First-principles data

Calculations on AuAg [C2/m] with PET-MAD-S 1.6 (machine-learned potential) yield a max. Γ phonon freq. (computed cell) of 147.0 cm^-1.
Calculations on HfCuSn [P6_3mc] (+2% uniaxial strain along [1-100], other dimensions held) with DFT-PBEsol (remark: without LO-TO splitting) yield a highest phonon wavenumber at q = 0 (without LO–TO splitting) of 206 cm^-1.
Calculations on Ga2NAs [R3m] (at 12 GPa) with SCAN yield a volume of 15.2 Å^3/atom.
Calculations on In2AuBi3 [Cm] with MS1 yield a N(E) within ~0.2 eV of E_F of 0.470 states/eV per atom.
Calculations on NaInZrSe3 [P2_1/m] with DFT-r2SCAN yield a formation energy of -1.24 eV/atom.
Experimentally, unstrained InTe (I4/mcm) has a band gap of 0.22 eV (polycrystal, optical absorption). With DFT-HSE06, we obtain for InTe (indium monotelluride) [Fm-3m] (+2.4% biaxial strain in the (111) plane) a calculated band gap of 0.00 eV.
Calculations on MoN2 (molybdenum dinitride) [P-6m2] with DFT-r2SCAN yield a lattice parameter a of 2.910 angstrom, a unit-cell parameter c of 3.881 angstrom, a theoretical density of 7.235 g cm⁻³, an average nearest-neighbor distance of 1.626 angstrom, a shortest Mo nearest-neighbour distance of 2.090 angstrom and a first-shell Mo bond distance (max.) of 2.090 angstrom.
Calculations on KLiSe [Pnma] with WC (remark: doubtful: it includes the strain energy of another functional's geometry) yield a formation energy of -1.18 eV/atom.
With DFT-r2SCAN, we obtain for ordered Ga0.625Al0.375Sb [R3m] a formation energy of -0.24 eV/atom.
With DFT-r2SCAN, we obtain for BeAg2TiSe4 [I-4] a hole eff. mass (directional harmonic avg.) of 1.183 m_e.
Calculations on ordered Pd3In1.5Ga0.5Mg [Cmmm] with DFT-r2SCAN (remark: without LO-TO splitting) yield a highest phonon wavenumber at q = 0 (without LO–TO splitting) of 278 cm^-1.
With DFT-PBEsol, we obtain for Ti4V2CN [P-3m1] a formation energy of -0.62 eV/atom.
Calculations on RbNbF3 [Pm-3m] (on the lattice of RbVF3) with WC (remark: doubtful: the cells may be in different spin or electronic states, so their differences needn't come from the stated change) yield a calculated band gap of 0.00 eV.
With DFT-r2SCAN, we obtain for RuNi2Al3 [P4/mmm] a N(E) within ~0.4 eV of E_F of 0.365 states/eV per atom.
With MACE-MPA-0 (machine-learned potential), we obtain for Ca2SbBr [P4/mmm] a volume of 31.1 Å^3/atom.
Calculations on ordered Ge0.5Sn0.5S1.5Te0.5 [P3m1] (-0.5% biaxial strain in the (0001) plane) with HSE06+D3(BJ) yield a volume of 21.6 Å^3/atom.